Crystal  Symmetry  Case  Method  Remark  Result  lab value
BaLuAgS3  Cmcm  +1% biaxial strain in the (001) plane, other dimensions held  DFT-r2SCAN  -  average distance from each atom to its closest neighbor 2.648 Å; minimum first-shell distance around Ag 2.485 Å; d_max from Ag to its first coordination shell 2.536 Å  -
La6C2InSb  Fm-3m  -  MACE-MPA-0 (machine-learned potential)  -  E_f -0.5 eV per atom  -
Pb2Hf2ZrO8  C2/m  under 15 GPa  DFT-PBEsol  doubtful  average electron effective mass 1.07 m₀  -
HfPd2In  P4/mmm  ε_biax = +0.8% in the (001) plane  DFT-r2SCAN  -  average volume per atom 18 Å3/atom  -
ReNiSn  P-42m  -  DFT-PBEsol  -  average volume per atom 16 Å3/atom  -
Li2BaCrO4  I-42m  spins 90° spiral  DFT-PBEsol  -  theoretical energy band gap 0.9 eV  -
MoO2  Pa-3  +1.2% shear strain between [001] and [110]  DFT-r2SCAN  -  magnetic moment 0.7 μB per atom  -
La3RhIn3Sn2  P-62m  -  PET-MAD-S 1.6 (machine-learned potential)  -  C44 35.45 GPa; Poisson's ratio (Voigt–Reuss–Hill average) 0.286; polycrystalline P-wave velocity 3.455 km/s; aggregate shear-wave velocity V_S 1.892 km/s; Debye temperature derived from elastic moduli 209.4 K  -
Ag13In3  Amm2  -1% strain applied along the [100] axis  BEEF-vdW  -  average volume per atom 19 Å3/atom  -
WCoNi2  I4/mmm  -  PET-OMat-S (machine-learned potential)  -  frequency of the lowest Γ-point optical mode (negative values denote imaginary frequencies) 158.1 cm-1  -
Mg2BeCd2HgTe6  Pm  -  PET-OMat-S (machine-learned potential)  -  E_f -0.5 eV per atom  -
CuAuAl2Te4  I-4  under 2 GPa  DFT-r2SCAN  -  theoretical energy band gap 1.4 eV  -
Ni2AgSn  Ama2  under 2 GPa  r²SCAN+rVV10  -  theoretical energy band gap 0.0 eV  -
Nb2CrMo  P4/mmm  -  DFT-r2SCAN  -  DOS within ~0.2 eV of E_F 0.743 states/eV per atom; Fermi velocity averaged over the Fermi surface 6.247 10⁵ m/s  -
C7H6N4S3  P-1  -  r²SCAN+D3(BJ)  doubtful: the cell isn't fully relaxed  harmonic mean of the directional hole effective masses 7.027 m₀  -
La5InSe4  I4/m  +1% strain applied along the [110] axis  DFT-r2SCAN  -  unit-cell edge length c 6.190 Å; D_calc 6.210 g cm⁻³; average distance from each atom to its closest neighbor 3.082 Å; minimum first-shell distance around La 3.073 Å; d_max from La to its first coordination shell 3.177 Å; mean lateral strain ε_lat -0.274 %  -
Mn3Fe9NiPt2  Cm  -  DFT-HSE06  -  theoretical energy band gap 0.0 eV  -
Zn2Cd3Se3Te2  R3m  -  SevenNet-0 (machine-learned potential)  -  shear modulus (VRH average) 13.14 GPa; Hill Young's modulus E_H 35.70 GPa; C11 61.77 GPa; C12 32.10 GPa; C13 30.03 GPa; C33 69.53 GPa  -
ZnSiP2  Pna21  -  MACE-MPA-0 (machine-learned potential)  -  average volume per atom 20 Å3/atom  -
RhAs  Pnma  +1.6% [001] uniaxial strain, lateral dimensions fixed  DFT-PBEsol  -  DOS within ~0.2 eV of E_F 0.490 states/eV per atom; E_strained − E_unstrained 2.740 meV per atom; uniaxial stress (tension positive) 3.691 GPa  -
Ni2P  I4/mcm  -  SCAN+rVV10  -  DOS within ~0.4 eV of E_F 0.553 states/eV per atom  -
PbV2O6  P-31m  -  DFT-HSE06  -  theoretical smallest valence-to-conduction band gap at the same k-point 1.801 eV; harmonic mean of the directional hole effective masses 0.585 m₀  PbV2O6 (Pnma): band gap 2.6 eV
Ru5RhPt2  P3m1  -  MACE-MPA-0 (machine-learned potential)  -  E_f 0.0 eV per atom  -
Zr2Ir2Zn  P4/mbm  -  MACE-MPA-0 (machine-learned potential)  -  average volume per atom 18 Å3/atom  -